Computed values

Eu2STe (R-3m) by GGA-PBEsol -> enthalpy of formation -1.9 eV atom⁻¹
Cu2InAlO4 (P-3m1) by PBE+D3 -> incompressibility 141 GPa
BN (Fmm2), biaxial ε∥ = +1.5%, (010) plane by DFT-LDA -> strain-induced change in total energy 12.87 meV per atom, average in-plane stress (σxx + σyy)/2 (tensile > 0) 15.84 GPa
BiSbSeTe2, freestanding sheet by GGA-PBE -> EA 4.6 eV
Ba2HfO6Zr (P4/mmm) by SevenNet-l3i5 (machine-learned potential) -> atomic volume 15 Å³/atom
CoTi (P-6m2) by rSCAN (remark: doubtful: it includes the strain energy of another functional's geometry) -> enthalpy of formation 0.1 eV atom⁻¹ [experiment: CoTi (Pm-3m): formation enthalpy = -82.6 kJ/mol (298 K, direct synthesis calorimetry)]
HfTi3O8 (Cmmm), +1.5% biaxial strain in the (100) plane by PBE+U (remark: doubtful) -> me* 1.12 m0
rhombohedral LiNbO3 (R3c) by HSE06@PBE -> calculated direct band gap 5.495 eV [experiment: smallest direct gap = 4.12 eV (optical absorption)]
BaNi2P2 (I4/mmm), lattice fixed to that of BaIr2P2 by GGA-PBEsol -> ⟨dNN⟩ 2.493 angstrom, average of the 4 shortest interatomic distances from the Ni site 2.253 angstrom
Pt6GaSb (P4/mmm) by r²SCAN -> enthalpy of formation -0.3 eV atom⁻¹
HgSe3Zn2 (Immm), at a pressure of 5 GPa by GGA-PBE -> D(E) averaged from about 0.2 eV below to about 0.2 eV above EF 0.354 states/eV per atom
AlIn3O6 (R3) by SevenNet-0 (machine-learned potential) -> G_VRH 64.18 GPa, aggregate Young's modulus Y (VRH) 169.8 GPa, C11 278.1 GPa, C12 141.5 GPa, C13 103.8 GPa, C33 212.4 GPa